Computed values

When B19′ ZrCu martensite is calculated with r2SCAN meta-GGA, the volumetric mass density is 7.37 g cm⁻³, the energy relative to competing phases is 30 meV atom⁻¹, the cohesive energy Ec is 4.93 eV atom⁻¹ and the total density of states (TDOS) at EF is 0.84 per eV per atom. In experiments on ZrCu (amorphous, metallic glass), the density is 7.33 g/cm³.
We ran PBEsol against the same mixture on hexagonal LaNiSb (P6_3/mmc, #194) (compare: mixture) and found that its formation energy with respect to competing phases (PBEsol) is -46 meV atom⁻¹.
We ran DFT (r2SCAN) on tavorite-type LiFe(PO4)F (start: r²SCAN) and found that its band gap of the r2SCAN starting point for G0W0 is 1.81 eV.
We ran r2SCAN meta-GGA on WRhB (Cmcm) (no spin) and found that its volumetric mass density is 14.23 g cm⁻³, its cohesive energy Ec is 6.80 eV atom⁻¹ and its total density of states (TDOS) at EF is 0.561 per eV per atom.
We ran r2SCAN meta-GGA on Cs2K2OF2 (Cmmm) and found that its theoretical energy gap is 1.87 eV.
We ran r2SCAN meta-GGA on hexagonal EuB2 (P6/mmm, #191) and found that its theoretical energy gap is 0.00 eV.
We ran r2SCAN meta-GGA on hexagonal Ni6AlP2 (P-62m, #189) and found that its volumetric mass density is 7.30 g cm⁻³, its cohesive energy Ec is 4.70 eV atom⁻¹ and its total density of states (TDOS) at EF is 0.23 per eV per atom.
We ran DFT (PBE) on cubic VOF (vanadium(III) oxyfluoride) (P2_13, #198) and found that its cell volume per atom is 10.1 Å^3/atom.
When hexagonal TiTa2B6 (P6/mmm, #191) is calculated with DFT (PBE), the cell volume per atom is 9.0 Å^3/atom.
When magnesium metasilicate post-perovskite (Cmcm, #63) is calculated with r2SCAN0, the cell volume per atom is 7.9 Å^3/atom. As measured, MgSiO3 (Pbca) has a volume of 10.39 Å³/atom (diffraction).
When CaEu3Sb3Te (Pm-3m) is calculated with r2SCAN meta-GGA, the maximum magnetic moment on an individual atom is 6.72 μB, the μ_0M_s is 0.00 T, the abs(P(EF)) is 0.0 % and the energy of the lowest non-ferromagnetic order relative to the ferromagnetic state is -14 meV per magnetic atom.
We ran HSEsol on rhombohedral Cu4MgSe2S (R-3m, #166) and found that its cell volume per atom is 16.1 Å^3/atom.
We ran HSE06 hybrid DFT on monoclinic GeAs (germanium monoarsenide) (C2/m, #12) and found that its theoretical direct band gap is 1.26 eV. Measurements on it find a band gap of 0.8 eV (monoclinic layered, single crystal, 77 K, scanning tunnelling spectroscopy).
We ran DFT (PBE) on orthorhombic ZrOsP (Pnma, #62) and found that its volumetric mass density is 11.14 g cm⁻³, its energy relative to competing phases is 1 meV atom⁻¹, its cohesive energy Ec is 6.98 eV atom⁻¹ and its total density of states (TDOS) at EF is 0.58 per eV per atom.
We ran HSE06 hybrid DFT on CsAu2As (Imma) and found that its theoretical direct band gap is 2.05 eV.
When orthorhombic CaCr2O4 (calcium chromite) (Pmmn, #59) is calculated with r2SCAN+rVV10, the maximum magnetic moment on an individual atom is 2.36 μB, the μ_0M_s is 0.00 T and the energy of the lowest non-ferromagnetic order relative to the ferromagnetic state is -66 meV per magnetic atom. Experiment gives CaCr2O4 (Pnma) an ordered moment of 2.88 μB (for Cr, 1.5 K, neutron powder diffraction).
We ran r2SCAN meta-GGA on tetragonal GdFeSi (P4/nmm, #129) and found that its volumetric mass density is 7.23 g cm⁻³, its energy relative to competing phases is 44 meV atom⁻¹, its cohesive energy Ec is 4.97 eV atom⁻¹ and its total density of states (TDOS) at EF is 0.49 per eV per atom.
When orthorhombic TlCl (thallium monochloride) (Cmcm, #63) is calculated with r2SCAN+rVV10, the formation energy is -1.20 eV atom⁻¹. Measurements on TlCl (cubic, Pm-3m) find a formation enthalpy of -204 kJ/mol (298 K).
We ran r2SCAN meta-GGA on LiYS2 (Cm) (no spin) and found that its formation energy is -2.09 eV atom⁻¹.
When trigonal ordered In0.5Ga0.5Te (P-3m1, #164) is calculated with r2SCAN meta-GGA, the magnetic moment per atom is 0.00 μB/atom.
When RhSb2 (Pa-3) is calculated with r2SCAN meta-GGA, the cell volume per atom is 22.2 Å^3/atom. Experiment gives RhSb2 (P21/c) a volume of 21.58 Å³/atom (diffraction).
We ran r2SCAN meta-GGA on hexagonal Li11N4 (P-6m2, #187) and found that its theoretical energy gap is 0.00 eV.
We ran r2SCAN+rVV10 on PbSeO3 (P21/m) and found that its bulk modulus is 56 GPa.
We ran DFT (PBE) on monoclinic Pd13Ga5 (C2/m, #12) and found that its G is 53 GPa and its modulus of elasticity in tension is 143 GPa.
When LiGaO2 (P41212) is calculated with r2SCAN meta-GGA, the volumetric mass density is 4.05 g cm⁻³, the energy relative to competing phases is 17 meV atom⁻¹ and the cohesive energy Ec is 4.72 eV atom⁻¹. Experiment gives LiGaO2 (orthorhombic, class 2mm, Pna21) a density of 4.19 g/cm³.
We ran r2SCAN+rVV10 on trigonal LiInP2Se6 (P-31c, #163) and found that its volumetric mass density is 4.55 g cm⁻³ and its cohesive energy Ec is 3.29 eV atom⁻¹.
We ran HSE06 hybrid DFT on orthorhombic LiPO3 (lithium metaphosphate) (C222_1, #20) and found that its magnetic moment per atom is 0.00 μB/atom.
When ThNCl (P4/nmm) is calculated with r2SCAN+rVV10, the volumetric mass density is 8.10 g cm⁻³, the energy relative to competing phases is -327 meV atom⁻¹ and the cohesive energy Ec is 6.67 eV atom⁻¹.
When monoclinic CoCrF6 (P2_1/c, #14) (element: Co) is calculated with PBEsol+U+V, the average linear-response Hubbard U is 6.64 eV, the mean linear-response V (metal–ligand) is 1.33 eV and the d-orbital contribution to the valence band maximum from PBEsol+U+V is 37 %.
We ran DFT (PBE) on Rh2VGe (I4/mmm) and found that its formation energy is -0.48 eV atom⁻¹.
We ran r2SCAN+rVV10 on Ir5Sb3Te5Se2 (Cm) and found that its theoretical energy gap is 0.00 eV.
When cubic SmHg (Pm-3m, #221) is calculated with DFT (PBE), the volumetric mass density is 10.69 g cm⁻³, the energy relative to competing phases is -157 meV atom⁻¹ and the total density of states (TDOS) at EF is 1.40 per eV per atom.